Calculated properties

compound; space group; case; lab value; functional; remark; result
Au₂Ag₂Mg₆Ba; Amm2; -; -; LDA (VWN); doubtful: it includes the strain energy of another functional's geometry; excess enthalpy over a mechanical mixture of P6̄m2 BaMg₆Ag₄ and P6̄m2 BaMg₆Au₄ -11.70 meV per atom
(101̄0) Cd₂Pr surface; P6/mmm; 8.8 Å thick film; -; PBEsol+U+SOC; doubtful: it includes the strain energy of another functional's geometry; surface energy per unit area 1.56 J/m²
Cs2As3; Fmmm; -; -; r2SCAN+rVV10; -; "calculated widest band gap in the vicinity of the Fermi level 0.692 eV; calculated energy separation between the highest filled and lowest empty states 0.692 eV"
(101̄0) Al₃CrLa₃Ge₂ surface; P6̄2m; 6.2 Å thick film; -; DFT-PBEsol; -; "DOS within ~0.2 eV of E_F 0.692 states/eV per atom; spin polarization near the Fermi level -8.27 %; maximum local spin moment 2.917 Bohr magnetons"
(010) Sn₂InAu₄ surface; Pbam; 10.4 Å thick film; -; r2SCAN+SOC; -; DOS within ~0.2 eV of E_F 0.339 states/eV per atom
Pt3In7; Im-3m; Cu substituting for In (4-fold site), 1 in 28; -; DFT-r2SCAN; -; DOS within ~0.4 eV of E_F 0.270 states/eV per atom
NaH₃N₂C₂O₃; P2₁/m; As-on-O substitution (site 1 of 3), 1 out of 12; -; r2SCAN+D4; -; "total spin magnetic moment of the cell 1 Bohr magnetons; maximum local spin moment 0.238 Bohr magnetons"
(112̄0) NbTaCr₂C₄ surface; R3̄m; 6.1 Å thick film; -; HISS; doubtful: it includes the strain energy of another functional's geometry; surface energy per unit area 3.63 J/m²
(010) Sc₄AsTe₄ surface; C2/m; 8.0 Å thick film; -; DFT-HSE06; -; calculated band-gap energy 0.00 eV
Rh3Cu3S8; R-3m; neutral S vacancy (next to 2 Cu and 2 Rh), 28-atom cell; -; DFT-r2SCAN; -; DOS within ~0.4 eV of E_F 0.534 states/eV per atom
As₂Te₃ (arsenic telluride); P1̄; Bi-on-Te substitution (6-fold site), 1 out of 21; -; rev-vdW-DF2; doubtful: it includes the strain energy of another functional's geometry; ΔE_sub 0.80 eV
AuInBi; P3m1; Sn substituting for In (site 1 of 3), 1 in 12; -; r2SCAN+SOC; doubtful: this method may have relaxed the cell to another structure than the given one; DOS within ~0.4 eV of E_F 0.394 states/eV per atom
(110) PtFeTi₂ surface; P4/mmm; 10.1 Å thick film; -; DFT-PBEsol; -; electron work function 4.38 eV
Sb₂Se₂Te; R3̄m; Pd-on-Sb substitution, 1 out of 14; -; DD-RSH-CAM; doubtful; total spin magnetic moment of the cell 3 Bohr magnetons
ScGaN2; P3m1; Si substituting for Ga, 1 in 9; -; DFT-r2SCAN; -; "calculated widest band gap in the vicinity of the Fermi level 2.381 eV; calculated energy separation between the highest filled and lowest empty states 0.000 eV"
AuNiPd₂; P4/mmm; -; -; HSE12; -; "DOS within ~0.2 eV of E_F 0.274 states/eV per atom; spin polarization near the Fermi level -27.58 %; maximum local spin moment 1.535 Bohr magnetons"
(010) MoYN₃ surface; Pmc2₁; 11.8 Å thick film; -; GW (G0W0 from PBEsol); -; calculated minimum direct band gap 2.636 eV
Ni₄LaCaGe₂; P6̄m2; -; -; DFT-PBEsol; -; DOS within ~0.4 eV of E_F 0.639 states/eV per atom
Ir₂MnV; P4/mmm; neutral vacancy on the Ir sublattice, relative to the pure elements, supercell of 32 atoms; -; BEEF-vdW; doubtful: it includes the strain energy of another functional's geometry; defect formation enthalpy ΔH_f 2.98 eV
(010) ThK₄O₄ surface; C2/m; 7.5 Å thick film; -; HSEsol+SOC; -; calculated minimum direct band gap 2.338 eV
Ba2Cu2Cd2S5; C2/m; (100) surface, 19.9 Å film; bulk Ba2Cu2Cd2S5 (C2/m): band gap 2.21 eV (UV-vis diffuse reflectance); DFT-PBEsol; -; calculated band-gap energy 1.17 eV
Sc2ZnAl3; P63/mmc; -; -; MACE-MPA-0 (machine-learned potential); -; lowest optical-branch frequency at the BZ center (negative for an imaginary mode) 92.40 cm-1
Pt₉RuMg₂; P4/mmm; -; -; DFT-r2SCAN; -; DOS within ~0.4 eV of E_F 0.915 states/eV per atom
ZnTiHfN; Cmcm; -; -; DFT-HSE06; -; calculated band-gap energy 0.00 eV